Computed values

compound  space group  system  method  result  experiment
LuBi2O4Cl  #123  -  HSE06 hybrid DFT  magnetic moment 0.0 μB/atom  -
BaB2S4  #125  -  r²SCAN+rVV10  E_form -1.1 eV per atom  -
ZrO(CO3)  #38  -  r²SCAN+rVV10  volumetric mass density 4.76 g/cm^3; E_hull (compound itself excluded from the hull) 145 meV/atom; cohesive energy of the solid 6.63 eV per atom  -
KBr2F  #26  gap: HSE06, wavelength: 589, thickness: 500  r2SCAN meta-GGA  calculated EP at the smallest direct gap 0.00 eV  -
Rb2BiS2F  #164  -  r²SCAN+rVV10  magnetic moment 0.0 μB/atom  -
KSb(BF4)F3  #160  -  r²SCAN+rVV10  cell volume per atom 16 Å3/atom  -
titanium germanide (Ti5Ge3)  #193  -  r2SCAN meta-GGA  E_form -0.8 eV per atom  formation enthalpy -558 kJ/mol (give or take 0.052, by the third law with an estimated entropy, at 298 K, by Knudsen effusion mass spectrometry)
intermetallic LiTiNiIn  #216  -  r2SCAN meta-GGA  cell volume per atom 14 Å3/atom  -
HgTaS2  P63/mmc  -  r²SCAN+rVV10  cell volume per atom 21 Å3/atom  -
BaAl4  I4/mmm  -  r2SCAN meta-GGA  300 K resistivity of 8-nm-wide square nanowires calculated with the r²SCAN functional 43.6 μΩ·cm  -
Zn2GaSbO6  R3  -  r2SCAN meta-GGA  hole effective mass in the heaviest direction 5.44 mₑ; energy separation to the next band at the valence band maximum 0.01 eV; smallest vertical gap to the next band up among states near the conduction band edge 4.31 eV; minimum splitting between the top two valence bands near the VBM 0.00 eV; energy of the lowest opposite-spin conduction state above the conduction band minimum 0.00 eV; depth of the highest opposite-spin valence state below the valence band maximum 0.00 eV  -
Tl2TeCl6  #225  -  r²SCAN+rVV10  magnetic moment 0.0 μB/atom  -